At the RPA@r2SCAN level, HfTiNi₃W intermetallic (space group R3m) shows an energy relative to the composition-weighted average of HfTiNi₄ and HfTiW₄ in their F-43m forms of 122.3 meV atom⁻¹. According to optB88-vdW, alpha-lead monoxide (space group P4/nmm) (under biaxial strain of -1.5% in the (110) plane) (remark: without LO-TO splitting) has a maximum zone-center phonon frequency (no LO-TO splitting) of 415 cm^-1. At the r²SCAN level, tetragonal silicon(IV) sulfide (space group I-42d) shows a second-order elastic constant C44 of 36.68 GPa, a νH of 0.207, a speed of sound (longitudinal, polycrystalline) of 5.108 km s⁻¹, a polycrystalline transverse sound velocity of 3.106 km s⁻¹ and an elastic-constant Debye temperature TD of 363.0 K. At the HSE level, LiAgIn₂Se₃S (space group P1) shows a mass density of 4.825 g/cc, a mean nearest-neighbour (NN) spacing of 2.519 Å, a lattice constant a of 5.988 Å, a unit-cell edge length b of 6.055 Å, a unit-cell parameter c of 7.193 Å and a mean bond length at the S site for 4-fold coordination of 2.496 Å. At the DFT-LDA level, Ag2Pd2SnSb (space group P4mm) shows a D(E) averaged from about 0.2 eV below to about 0.2 eV above EF of 0.346 states/eV per atom. According to r²SCAN, the gallium scandium indium nitride GaScIn₂N₄ (space group Cm) has an average of the 6 shortest interatomic distances from the Ga site of 2.201 Å. According to revPBE0, RbCN (space group Pmmn) (on the lattice of KCN) has a calculated bandgap energy of 7.57 eV. At the GGA-PBEsol level, Cu₂CdSnS₂Te₂ (space group C2) shows an elastic-constant Debye temperature TD of 225.0 K. In the lab, unstrained AgInSe2 (I-42d) shows a volume of 27.27 Å³/atom (diffraction). According to HSE, silver indium diselenide (AgInSe₂) (space group R-3m) (uniaxial strain ∥ [1-100]: -0.75%) has an average volume per atom of 22.6 Å3/atom. According to MACE-MPA-0 (machine-learned potential), HfZr2N (space group C2) (-1% uniaxial strain along [100]) has a minimum optical phonon frequency ω_min at the Γ point (imaginary modes negative) of 76.25 cm^-1. According to MACE-MPA-0 (machine-learned potential), the indium gallium sulfide InGaS₂ (space group P2₁/m) (under biaxial strain of +2.4% in the (010) plane) (remark: without LO-TO splitting) has a maximum zone-center phonon frequency (no LO-TO splitting) of 375 cm^-1. According to DFT-LDA, AgAl₃As₂Se₂ (space group P-4m2) has a formation energy of -0.50 eV atom⁻¹. At the GGA-PBEsol level, the sodium lithium beryllium phosphide NaLiBe₂P₂ (space group P-3m1) shows an electron band mass of 0.40 m_e. At the DFT-LDA level, the sodium gallium silicide NaGaSi (space group P6₃/mmc) shows a formation energy of -0.05 eV atom⁻¹. According to r²SCAN, Ra3Sr3Se2O4 (space group P-1) (remark: doubtful) has a mh* (harmonic average over directions) of 1.048 m_e. According to PET-OMAD-S (machine-learned potential), Hg3BeSeTe3 (space group Pmm2) has a formation energy of -0.19 eV atom⁻¹. According to HSE, BaPtCd₃ intermetallic (space group I4mm) has a bulk elastic modulus of 46 GPa. According to r2SCAN+rVV10, Y₂Zr₂Ir₄AlGa (space group C222) (remark: doubtful: it includes the strain energy of another functional's geometry) has a formation energy of -0.90 eV atom⁻¹. According to r2SCAN+D3(BJ), LaH2I (space group P-3m1) (+5.4% shear strain between [11-20] and [0001]) has a minimum optical phonon frequency ω_min at the Γ point (imaginary modes negative) of 32.00 cm^-1. According to GGA-PBEsol, the titanium molybdenum aluminum carbide Ti₅MoAl₂C₄ (space group P3m1) has a D(E) averaged from about 0.4 eV below to about 0.4 eV above EF of 0.329 states/eV per atom, an isotropic shear modulus μ (Hill approximation) of 140.3 GPa, an isotropic Young's modulus in the Voigt–Reuss–Hill (VRH) scheme of 334.0 GPa, a second-order elastic constant C11 of 379.6 GPa, a second-order elastic constant C12 of 81.57 GPa and a second-order elastic constant C13 of 93.01 GPa. According to DD-PBE0, LuGaO3 (space group Imma) has a calculated bandgap energy of 5.67 eV. According to HISS, the calcium manganese fluoride CaMnF₆ (space group R-3) has a calculated bandgap energy of 6.85 eV. According to GGA-PBEsol, La2AgPt5Al4 (space group Cmmm) has an average volume per atom of 18.1 Å3/atom. At the r²SCAN level, the magnesium zinc tin oxide MgZn₂Sn₃O₆ (space group Fmm2) shows an average volume per atom of 16.2 Å3/atom.